Calculated properties

[PBEsol] Ti2Ni4CdGa (P4/mmm): elastic constant C33 = 172.6 GPa, elastic constant C44 = 60.68 GPa, Poisson's ratio (Hill average) = 0.387, longitudinal speed of sound in a polycrystal = 5.179 km/s, transverse speed of sound in a polycrystal = 2.221 km/s, elastic Debye temperature = 317.4 K
[r2SCAN] Ta5Nb4 (I4/mmm), -3% uniaxial strain parallel to [001]: volume = 17.9 Å³ per atom
[PBEsol+U] LiCrS2 (C2/m), under 3 GPa: largest spin moment on one atom = 2.780 μB; vs measured: LiCrS2 (P-3m1) at ambient pressure: ordered moment 2.26 μB (powder, for Cr, neutron diffraction)
[r2SCAN] Zr2TiPd2Ni2As4 (Pm): lattice constant a = 6.461 Å, lattice constant b = 3.836 Å, lattice constant c = 7.375 Å, density = 7.815 g/cm³, mean distance to the nearest neighbour = 2.480 Å, β of the conventional cell = 90.77 °
[optB88-vdW] Nb2Sn3S10 (C2/m), +1.5% shear strain between [010] and [100] (remark: doubtful): electron effective mass = 0.88 electron masses
[PBEsol] Cu2CaSiSSe3 (Cm) (remark: without LO-TO splitting): highest zone-center phonon = 488 cm⁻¹
[r²SCANh] strontium aluminum niobate (P4/mmm), ordered P4/mmm structure with 33% unlike-atom pairs (remark: doubtful: it includes the strain energy of another functional's geometry): energy relative to the Fm-3m order = 63.12 meV/atom
[MACE-MPA-0 (machine-learned potential)] WMnFeZn (F-43m): bulk modulus = 199 GPa
[rigid-ion Morse (force field)] dinickel orthosilicate spinel, under biaxial strain of +3% in the (001) plane: energy relative to the unstrained cell = 16.64 meV/atom, mean in-plane stress, positive in tension = 8.776 GPa
[r²SCAN50] Zn2SeTe (P3m1): calculated smallest direct gap = 3.905 eV; vs measured: ZnSe0.5Te0.5 (alloy, F-43m): band gap 2.3 eV
[PET-MAD-S 1.6 (machine-learned potential)] MgSr2PdO5 (Immm) (remark: without LO-TO splitting): highest zone-center phonon = 752 cm⁻¹
[r2SCAN] RuIr8 (I4/mmm), +3% strain along [100], no Poisson relaxation: mean distance to the nearest neighbour = 2.708 Å, shortest distance from Ru to its first shell of neighbours = 2.712 Å, longest distance from Ru to its first shell of neighbours = 2.781 Å